First-principles data

HSE06 predicts that a neutral vacancy on the S sublattice (next to 1 Be and 3 Zn) in Be<sub>2</sub>Zn<sub>3</sub>S<sub>3</sub>Se<sub>2</sub> (R3m) (40 atoms/cell) has a calculated widest band gap in the vicinity of the Fermi level of 2.001 eV and a calculated ε(lowest unoccupied) − ε(highest occupied) of 2.001 eV.
HSEsol gives a neutral O vacancy (site 4 of 5) in Ba2OsHO6 (Cm) (30-atom cell) (remark: not the ground state; doubtful) a calculated widest band gap in the vicinity of the Fermi level of 1.186 eV.
RS-DDH predicts that a Ni atom occupying a Cr lattice site in HCrO<sub>2</sub> (Pc) (substituted fraction x = 1/12) (remark: doubtful: the moment doesn't fit the electron count, so bands are partly filled on this k-mesh) has a calculated widest band gap in the vicinity of the Fermi level of 3.122 eV, a calculated ε(lowest unoccupied) − ε(highest occupied) of 0.000 eV, a net μ<sub>spin</sub> per cell of 1 μB and a largest on-site spin moment of 2.846 μB. Measurements on HCrO2 (phase not stated) find an optical gap of 3.0 eV (n-type inner layer of passive film on Cr, pH 8.5 buffer, photocurrent spectroscopy).
r2SCAN predicts that Ba4P2S (I41/amd) has a calculated widest band gap in the vicinity of the Fermi level of 1.349 eV and a calculated ε(lowest unoccupied) − ε(highest occupied) of 1.349 eV.
PBEsol gives a Cd atom occupying a Ga lattice site (site 3 of 4) in ordered GaP<sub>0.125</sub>As<sub>0.875</sub> (P2) (substituted fraction x = 1/16) a calculated widest band gap in the vicinity of the Fermi level of 0.479 eV and a calculated ε(lowest unoccupied) − ε(highest occupied) of 0.000 eV.
HSE06 predicts that beta-SrGeP<sub>2</sub>O<sub>8</sub> has a calculated widest band gap in the vicinity of the Fermi level of 6.476 eV and a calculated ε(lowest unoccupied) − ε(highest occupied) of 6.476 eV.
HSE06 gives a Ge atom occupying a B lattice site in SrB<sub>2</sub>PtO<sub>6</sub> (R-3) (25% Ge substitution) a calculated widest band gap in the vicinity of the Fermi level of 1.846 eV, a calculated ε(lowest unoccupied) − ε(highest occupied) of 1.671 eV, a net μ<sub>spin</sub> per cell of 1 μB and a largest on-site spin moment of 0.171 μB.
DD-RSH-CAM gives a Cu atom occupying an Ag lattice site in silver lanthanum molybdate (I-4) (substituted fraction x = 1/4) a calculated widest band gap in the vicinity of the Fermi level of 4.293 eV and a calculated ε(lowest unoccupied) − ε(highest occupied) of 4.293 eV.
PBEsol gives Na2BiInSe4 (P2/m) a calculated widest band gap in the vicinity of the Fermi level of 0.569 eV and a calculated ε(lowest unoccupied) − ε(highest occupied) of 0.569 eV.
DD-RSH-CAM gives a N atom occupying a P lattice site (site 4 of 4) in In<sub>3</sub>Al<sub>3</sub>P<sub>4</sub>As<sub>2</sub> (P3m1) (substituted fraction x = 1/12) a calculated widest band gap in the vicinity of the Fermi level of 0.979 eV and a calculated ε(lowest unoccupied) − ε(highest occupied) of 0.979 eV.
LDA gives rock-salt SrO (Fm-3m) a calculated widest band gap in the vicinity of the Fermi level of 3.159 eV and a calculated ε(lowest unoccupied) − ε(highest occupied) of 3.159 eV. In experiments on SrO (Fm-3m), the band gap is 5.7 eV.
DD-PBE0 predicts that a Li atom occupying an Al lattice site (site 2 of 2) in rhombohedral aluminum carbide (substituted fraction x = 1/16) (remark: doubtful: the moment doesn't fit the electron count, so bands are partly filled on this k-mesh) has a calculated widest band gap in the vicinity of the Fermi level of 2.097 eV, a calculated ε(lowest unoccupied) − ε(highest occupied) of 0.000 eV, a net μ<sub>spin</sub> per cell of 0.750 μB and a largest on-site spin moment of 0.188 μB. Experimentally, undoped Al4C3 (R-3m) has a band gap of 2.3 eV (single crystal, optical absorption).
HSE06+SOC gives a vanadium atom occupying a Cd lattice site in rock-salt cadmium sulphide (12.5% V substitution) (remark: doubtful) a calculated widest band gap in the vicinity of the Fermi level of 0.787 eV. In the lab, undoped CdS (hexagonal (greenockite)) shows a band gap of 2.42 eV (direct).
MS1 gives ordered KCu<sub>2</sub>NbTe<sub>0.5</sub>Se<sub>3.5</sub> (Cm) (two solute atoms far from each other) a calculated widest band gap in the vicinity of the Fermi level of 1.613 eV and a calculated ε(lowest unoccupied) − ε(highest occupied) of 1.613 eV.
HSE06 gives a neutral Si-on-Ge antisite (site 5 of 5) in Ge5Si3 (Pm) (32-atom cell) a calculated widest band gap in the vicinity of the Fermi level of 0.825 eV and a calculated ε(lowest unoccupied) − ε(highest occupied) of 0.825 eV.
r2SCAN+rVV10 gives a P atom occupying a N lattice site in SrTaNO<sub>2</sub> (P4mm) (substituted fraction x = 1/6) a calculated widest band gap in the vicinity of the Fermi level of 1.536 eV and a calculated ε(lowest unoccupied) − ε(highest occupied) of 1.536 eV. Experimentally, undoped SrTaNO2 (tetragonal perovskite, I4/mcm) has a band gap of 2.1 eV (powder, diffuse reflectance).
HSE06 predicts that Na substituting for Li in KLiCu2Br4 (I222) (1 in 4) has a calculated widest band gap in the vicinity of the Fermi level of 3.376 eV and a calculated ε(lowest unoccupied) − ε(highest occupied) of 3.376 eV.
evGW0@PBEsol predicts that a Be atom occupying a Mg lattice site in CaMgRuH<sub>6</sub> (F-43m) (substituted fraction x = 1/8) has a calculated widest band gap in the vicinity of the Fermi level of 3.755 eV and a calculated ε(lowest unoccupied) − ε(highest occupied) of 3.755 eV.
HSE06 predicts that Cs<sub>2</sub>NaInH<sub>6</sub> (Fm-3m) has a calculated widest band gap in the vicinity of the Fermi level of 2.201 eV and a calculated ε(lowest unoccupied) − ε(highest occupied) of 2.201 eV.
PBEsol predicts that N substituting for O (site 1 of 2) in KNaWO2F4 (P4/nmm) (12.5% N) (remark: doubtful) has a calculated widest band gap in the vicinity of the Fermi level of 1.356 eV.
r2SCAN predicts that Y<sub>2</sub>OS<sub>2</sub> (P2<sub>1</sub>/c) has a calculated widest band gap in the vicinity of the Fermi level of 2.950 eV and a calculated ε(lowest unoccupied) − ε(highest occupied) of 2.950 eV.
r2SCAN+D3(BJ)-ATM predicts that a Ga atom occupying a Mg lattice site in MgVO<sub>3</sub> (Cmcm) (substituted fraction x = 1/6) has a calculated widest band gap in the vicinity of the Fermi level of 1.788 eV and a calculated ε(lowest unoccupied) − ε(highest occupied) of 0.030 eV.
TASK predicts that a Co atom occupying an Ir lattice site in IrTe<sub>6</sub>Br<sub>3</sub> (R-3c) (substituted fraction x = 1/4) has a calculated widest band gap in the vicinity of the Fermi level of 1.635 eV and a calculated ε(lowest unoccupied) − ε(highest occupied) of 1.635 eV.
DD-r2SCANH predicts that Ca<sub>3</sub>NbN<sub>3</sub> (Cmcm) has a calculated widest band gap in the vicinity of the Fermi level of 1.384 eV and a calculated ε(lowest unoccupied) − ε(highest occupied) of 1.384 eV.